Benchmark for D03 Fe3Ge

Net moment. In the lab it is 1.323 μB (saturation moment per atom, saturation magnetisation). Calculations give 1.77 μB/atom with HLE17, 2.066 μB/atom with HSE, 1.28 μB/atom with GGA-PBEsol, 1.776 μB/atom with r²SCAN+rVV10, 1.252 μB/atom with N12, 1.314 μB/atom with WC, 1.23 μB/atom with LDA, 1.358 μB/atom with GGA-PBE, 1.239 μB/atom with LDA (VWN), 1.356 μB/atom with TM, 1.498 μB/atom with RPBE, 1.795 μB/atom with r²SCAN, 1.223 μB/atom with LDA+SOC and 1.411 μB/atom with PBEsol+SOC.